In experiments on V5Si3 (I4/mcm), the volume is 13.21 Å³/atom (diffraction). When D8m pentavanadium trisilicide is calculated with AM05, the V/N is 13 Å3/atom. We ran r2SCANh on Tb3Fe5O12 (Ia-3d) and found that its orientation-averaged shear modulus G is 80.1 GPa, its E (polycrystalline average) is 208 GPa, its orientation-averaged Poisson's ratio is 0.300, its single-crystal elastic constant C11 is 283 GPa, its single-crystal elastic constant C12 is 118 GPa and its single-crystal elastic constant C13 is 118 GPa. In experiments on ZrO2 (P21/c), the cohesive energy is 7.63 eV per atom (monoclinic, atomization enthalpy at 298 K, thermochemical cycle). When monoclinic zirconium oxide (#14) is calculated with r2SCAN, the energy of cohesion is 7.53 eV/atom. Measurements on ZnS (P63mc) find a = 3.82, c = 6.26 Å (wurtzite 2H, synthetic). We ran BEEF-vdW on wurtzite zinc(II) sulfide (#186) and found that its a is 3.863 Å and its lattice parameter c is 6.340 Å. When TlCuSe2 (I-42d) is measured, a = 5.844, c = 11.65 Å (chalcopyrite, L.T., 298 K). When chalcopyrite TlCuSe$_{2}$ is calculated with PBEsol, the a is 5.844 Å and the lattice parameter c is 11.766 Å. As measured, AgTe (Pnma) has a = 20.1, b = 8.882, c = 4.614 Å (diffraction, on the paper's own axes). When empressite (AgTe) is calculated with PBE+D3, the a is 19.960 Å, the length of lattice vector b is 8.830 Å and the lattice parameter c is 4.486 Å. Measurements on AgBr (Fm-3m) find a zone-centre TO phonon of 79.6 cm⁻¹ (table mostly at 300 K). When rocksalt silver(I) bromide (#225) is calculated with OFR2, the long-wavelength transverse optical (TO) phonon frequency is 87.5 cm-1. When alpha-chromium metal is calculated with PBE+D3 (remark: in its own antiferromagnetic order), the magnetic moment is 0.0 Bohr magnetons per atom. Experimentally, Pb7Bi4Se13 (C2/m) has a band gap of 0.29 eV (monoclinic). When Pb$_{7}$Bi$_{4}$Se$_{13}$ (#12) (on the r2SCAN+rVV10 structure) is calculated with r2SCANh, the theoretical E$_{gap}$ is 1.1 eV. In experiments on AlN (P63mc), the volume is 10.43 Å³/atom (diffraction). When wurtzite aluminum nitride is calculated with r2SCANh, the V/N is 10 Å3/atom. In experiments on TiAl3 (I4/mmm), a = 3.849 Å (tetragonal). We ran LAK on D022 titanium trialuminide and found that its a is 3.837 Å and its lattice parameter c is 8.588 Å. We ran DD-r2SCANH with spin-orbit coupling on K$_{2}$CuGa$_{3}$Se$_{6}$ (#15) (on the r2SCAN+rVV10 structure) and found that its theoretical E$_{gap}$ is 2.8 eV. We ran r2SCAN on calcium gallate (#33) and found that its energy of cohesion is 5.19 eV/atom. In the lab, Ag3CuS2 (I41/amd) shows a band gap of 1.05 eV (tetragonal, 298 K, direct, approximate value). When jalpaite (Ag$_{3}$CuS$_{2}$) (on the r2SCAN structure) is calculated with DD-r2SCANH with spin-orbit coupling, the theoretical E$_{gap}$ is 1.0 eV. Measurements on Sr2Si5N8 (Pmn21) find an optical gap of 4.4 eV (approximate, reflection spectrum). When Sr$_{2}$Si$_{5}$N$_{8}$ (#31) is calculated with r2SCAN, the theoretical E$_{gap}$ is 3.7 eV. We ran HSEsol on InAlP$_{2}$ (#122) and found that its V/N is 22 Å3/atom. Experimentally, SiP2O7 (Pa-3) has a = 7.46 Å (cubic high-temperature form, X-ray powder diffraction). When cubic silicon pyrophosphate (#205) is calculated with r2SCAN+D3, the a is 7.639 Å. As measured, YPt3 (Pm-3m) has a formation enthalpy of -347.6 kJ/mol (direct synthesis calorimetry). We ran PBE+D3 on L12 YPt3 (Pm-3m) and found that its formation energy per atom is -1.0 eV/atom. When K$_{2}$AgIn$_{3}$Se$_{6}$ (#15) is calculated with PBE0, the formation energy per atom is -0.9 eV/atom. We ran PBE0 on orthorhombic LaScO3 (Pnma) and found that its formation energy per atom is -3.7 eV/atom. We ran r2SCAN+rVV10 on YNiSb (#216) and found that its energy of cohesion is 5.01 eV/atom. Measurements on Mg4Ta2O9 (P-3c1) find a highest zone-centre phonon of 823 cm⁻¹ (powder, 84 K, Raman scattering). When corundum-type Mg$_{4}$Ta$_{2}$O$_{9}$ is calculated with optB86b-vdW (remark: without LO-TO splitting), the highest phonon wavenumber at q = 0 (without LO–TO splitting) is 800 cm-1. In experiments on LiGaTe2 (I-42d), the band gap is 2.31 eV (chalcopyrite). When chalcopyrite lithium gallium telluride (on the r2SCAN+rVV10 structure) is calculated with DD-r2SCANH with spin-orbit coupling, the theoretical E$_{g}$ (direct) is 2.75 eV. When vacancy-ordered double perovskite rubidium hexabromostannate (#225) is calculated with PBE+D3, the formation energy per atom is -1.2 eV/atom. In experiments on Nb3Ge (Pm-3n), the longitudinal speed of sound is 5.78 km/s (300 K), the transverse speed of sound is 2.9 km/s (300 K) and the Debye temperature is 302 K. We ran PBE+D3 on A15 niobium-germanium and found that its compressional wave velocity v$_{p}$ is 5.65 km s⁻¹, its shear-wave speed is 2.81 km s⁻¹ and its Debye characteristic temperature is 369 K. When CsCl-type TiOs is calculated with r2SCAN+D3, the formation energy per atom is -0.8 eV/atom. We ran LDA on PbFeO(BO$_{3}$) (#62) and found that its local spin moment on Fe is 0.76 μB. When Ba$_{2}$SmInTe$_{5}$ (#36) (on the r2SCAN+rVV10 structure) is calculated with PBE0 (remark: 4f levels left out), the theoretical E$_{gap}$ is 2.0 eV. Experimentally, NbNi3 (Pmmn) has a = 4.25, b = 5.11, c = 4.54 Å (diffraction, on the paper's own axes). When NbNi$_{3}$ (#59) is calculated with optB88-vdW, the a is 4.253 Å, the length of lattice vector b is 5.108 Å and the lattice parameter c is 4.548 Å. In experiments on La2S3 (Pnma), the formation enthalpy is -1184.1 kJ/mol (rhomb, 298 K). We ran vdW-DF3-opt2 on α-lanthanum(III) sulfide and found that its formation energy per atom is -2.3 eV/atom. We ran r2SCAN on yttrium nickel borocarbide (#139) and found that its formation energy per atom is -0.6 eV/atom. As measured, Ni2SiO4 (Pnma) has an ordered moment of 2.03 μB (for Ni, 2 K, neutron powder diffraction). When Ni2SiO4 (Fd-3m) is calculated with PBE+U, the local spin moment on Ni is 1.72 μB.